{"compound": "(110) platinum surface", "space_group": "I4/mmm, #139", "system": "21.3 Å thick layer", "method": "DFT-PBEsol", "work function [eV]": 5.69, "experimental value": "Pt (Fm-3m): work function 5.4 eV ((110) face)"}
{"compound": "(110) magnesium acetylide surface", "space_group": "P4_2/mnm, #136", "system": "13.9 Å thick layer", "method": "HISS", "E_vac − E_VBM [eV]": 7.77}